{"formula": "ferroelectric lithium metatantalate", "case": "+2% axial strain along [11-20] at fixed cross-section", "xc": "vdW-DF2", "theoretical lowest direct band-gap energy E_dir [eV]": 3.647, "experiment": "unstrained LiTaO3 (R3c): smallest direct gap 4.9 eV (298 K)"}
{"formula": "CuAlO2", "sg": "P4/mmm", "xc": "r2SCAN+D3(BJ)", "remark": "doubtful", "density of states within about 0.2 eV of the Fermi energy [states/eV per atom]": 0.187}
{"formula": "orthorhombic TaW3S8", "sg": "Imm2", "xc": "LDA", "remark": "doubtful", "density of states within about 0.4 eV of the Fermi energy [states/eV per atom]": 0.216}
{"formula": "perovskite-type Mn4C", "case": "constrained to the Mn4N lattice", "xc": "PBE", "remark": "doubtful", "nearest-neighbor distance averaged over all atoms [Å]": 2.025, "⟨d⟩ from the C site to its 6 NNs [Å]": 1.870}
{"formula": "monoclinic ordered Ba0.5Sr0.5Pd2Bi2", "sg": "C2/m", "xc": "PET-OMAD-S (machine-learned potential)", "G_VRH [GPa]": 19.09, "Young's modulus (Voigt–Reuss–Hill average) [GPa]": 51.86}
{"formula": "trigonal MoReS3Se", "sg": "P3m1", "xc": "PBE+D3(BJ)", "heat of formation [eV atom⁻¹]": -0.6}
{"formula": "orthorhombic ordered Zr0.5Ti0.5VO4", "sg": "C222", "case": "uniaxial [100] strain of -1%", "xc": "PBEsol", "cell volume per atom [A^3/atom]": 12}
{"formula": "orthorhombic ordered Ga0.75Al0.25P", "sg": "Amm2", "xc": "PBE", "theoretical lowest direct band-gap energy E_dir [eV]": 1.626}
{"formula": "orthorhombic Fe2CoNiB2", "sg": "Pma2", "case": "under biaxial strain of +1% in the (001) plane", "xc": "PBEsol", "longest Ni bond length in the first coordination shell [Å]": 2.682, "out-of-plane strain ε⊥ for the (001) orientation [%]": -0.780}
{"formula": "Mo6PbS8", "sg": "R-3", "case": "+1.5% biaxial strain in the (0001) plane", "xc": "GFN1-xTB (tight binding)", "cell volume per atom [A^3/atom]": 20, "experiment": "unstrained Mo6PbS8 (R-3): volume 18.63 Å³/atom (diffraction)"}
{"formula": "monoclinic Pb2SnSeTe2", "sg": "Cm", "xc": "MACE-MPA-0 (machine-learned potential)", "lowest optical-branch frequency at the BZ center (negative for an imaginary mode) [cm^-1]": -41.25}
{"formula": "WMoN2", "sg": "Pmm2", "xc": "revTPSS", "average Fermi velocity [10⁵ m/s]": 5.368}
{"formula": "orthorhombic CoNi7Al8", "sg": "Pmmm", "xc": "PBE", "longest Ni bond length in the first coordination shell [Å]": 2.509}
{"formula": "Cr2AlSn2", "sg": "Cmce", "xc": "PBE", "magnetic moment [Bohr magnetons per atom]": 0.0}
{"formula": "tetragonal TaVS5", "sg": "I4mm", "case": "under 8 GPa pressure", "xc": "PBE", "theoretical bandgap [eV]": 0.0}
{"formula": "tetragonal ordered Na0.5Li0.5LaSe2", "sg": "P4/mmm", "xc": "PBE", "theoretical lowest direct band-gap energy E_dir [eV]": 0.704}